intermetallic SrAl [R-3m] was studied in PET-OMAD-S (machine-learned potential), where its atomic volume equals 36.0 Å^3/atom. intermetallic TiAl2 [P6_3/mmc] was studied in r2SCAN+rVV10, where its atomic volume equals 15.7 Å^3/atom. Measurements on TiAl2 (Cmmm) find a volume of 16.09 Å³/atom (diffraction). Within PBEsol, nitinol (TiNi) [Immm] is found to have an atomic volume of 13.4 Å^3/atom. Experimentally, TiNi (P21/m) has a volume of 13.64 Å³/atom (diffraction). InGaAlN2P [C2] was studied in SevenNet-l3i5 (machine-learned potential), where its atomic volume equals 15.4 Å^3/atom. SrCrF6 (strontium chromium fluoride) [R-3m] was studied in PBEsol, where its atomic volume equals 12.4 Å^3/atom. In experiments on SrCrF6 (R-3m), the volume is 12.52 Å³/atom (diffraction). Within BEEF-vdW, La3Ag2NiGaSn2 [Amm2] is found to have an atomic volume of 24.8 Å^3/atom. Within PBEsol, Ti2V2Ir [I4/mmm] is found to have an atomic volume of 14.1 Å^3/atom. Within PBEsol, auric oxide (Au2O3) [Fdd2] is found to have an atomic volume of 13.1 Å^3/atom. In the lab, it shows a volume of 12.95 Å³/atom (diffraction). Within r2SCAN, NaBa2O6I [Fm-3m] is found to have an atomic volume of 14.5 Å^3/atom. Within PET-OMat-S (machine-learned potential), RuCo2Cu4Au2 [Immm] is found to have an atomic volume of 13.4 Å^3/atom. BaCu2S2 (barium copper sulfide) [Pnma] was studied in PBEsol, where its atomic volume equals 18.4 Å^3/atom. Experiment gives it a volume of 19.67 Å³/atom (diffraction). Ca2SCl2 [R-3m] was studied in HSE06+D3, where its atomic volume equals 26.2 Å^3/atom. intermetallic IrNi6Cu5 [Immm] was studied in PBEsol, where its atomic volume equals 11.1 Å^3/atom. intermetallic Sr2Cu3AuSn4 [P1] was studied in SevenNet-0 (machine-learned potential), where its atomic volume equals 23.5 Å^3/atom. Within HSE06, intermetallic TiPt4Au4 [Cm] is found to have an atomic volume of 16.1 Å^3/atom. Within r2SCAN+rVV10, NiCu2Al3 [P4/mmm] is found to have an atomic volume of 12.4 Å^3/atom.